Calculated properties

defect chalcopyrite cadmium aluminum selenide (I-4, tetragonal), (001) in-plane biaxial strain of +2.4% / PBEsol / ε(0) 9
wurtzite cuprous iodide (P6_3mc, hexagonal), +3% [0001] uniaxial strain / LDA / calculated direct band gap 1.477 eV [measured: unstrained CuI (F-43m): band gap 2.95 eV]
ordered W0.25Mo0.75Te2 (Imm2, orthorhombic), +0.75% [001] uniaxial strain / rVV10 / orientationally averaged effective hole mass (harmonic average) 1.401 m0 / ΔE vs. the undeformed cell 0.486 meV atom⁻¹ / σ (uniaxial, tension positive) 0.775 GPa
muriate of potash / PBE / calculated direct band gap 5.043 eV [measured: optical gap 7.8 eV (lowest absorption peak)]
hexagonal Ni2In, external pressure of 4 GPa / LDA / volume 13 Å3/atom [measured: Ni2In (P63/mmc) at ambient pressure: volume 13.56 Å³/atom (diffraction)]
RuNiGe2 (Pmc2_1, orthorhombic), (001) in-plane biaxial strain of -1.2% / PBEsol / D(E) averaged from about 0.2 eV below to about 0.2 eV above EF 0.306 states/eV per atom / ΔE vs. the undeformed cell 3.508 meV atom⁻¹ / average in-plane stress (σxx + σyy)/2 (tensile > 0) -3.196 GPa
C40 tantalum digermanide, +1.5% [0001] uniaxial strain / PET-OMat-S (machine-learned potential) / volume 17 Å3/atom [measured: unstrained TaGe2 (P6222): volume 15.79 Å³/atom (diffraction)]
orthorhombic perovskite strontium zirconium oxide (Pnma, orthorhombic), (001) in-plane biaxial strain of +2.25% / rigid-ion Morse (force field) / volume 14 Å3/atom [measured: unstrained SrZrO3 (Pnma): volume 13.79 Å³/atom (diffraction)]
ordered AlP0.8As0.2 (Imm2, orthorhombic) / GFN1-xTB (tight binding) / G_VRH 36.49 GPa / Young's modulus (Voigt–Reuss–Hill average) 93.15 GPa / polycrystalline Poisson's ratio ν (Hill average) 0.276 / Vickers hardness (empirical model) 5.511 GPa / longitudinal sound speed in the polycrystalline material 6.760 km s⁻¹ / shear sound speed (polycrystalline) 3.759 km s⁻¹
B3 zinc monoxide, biaxially strained by -4.5% in the (110) plane, cell otherwise fixed / PBEsol (remark: without LO-TO splitting) / top zone-centre optical mode 481 cm⁻¹ [measured: ZnO (P63mc): highest zone-centre phonon 552 cm⁻¹ (the silent B1 mode, at 10 K, by inelastic neutron scattering, on a single crystal)]
K3VBi2O9 (P4/mmm, tetragonal) / PET-OMat-S (machine-learned potential) / c44 55.06 GPa / polycrystalline Poisson's ratio ν (Hill average) 0.145 / longitudinal sound speed in the polycrystalline material 5.419 km s⁻¹ / shear sound speed (polycrystalline) 3.492 km s⁻¹ / Debye temperature derived from elastic moduli 467.8 K
Ru2FeNi (C2/m), -1.2% biaxial strain in the (001) plane / PW91 / net spin moment 0.6 μB/atom
Nb2ZrPdSi4 (Pm, monoclinic) / PBEsol / heat of formation -0.6 eV/atom
K2LaYTe4 (C2/m) / HSE06@PBE / calculated direct band gap 2.198 eV
TaNb5As2P4 (Imm2, orthorhombic) / PBEsol / volume 16 Å3/atom
antimony tritelluride, 2D slab, isotropic in-plane strain of -0.5% / PET-MAD-S 1.6 (machine-learned potential) / ΔE vs. the undeformed cell 0.322 meV atom⁻¹ / mean normal membrane stress (tension positive) -0.328 N/m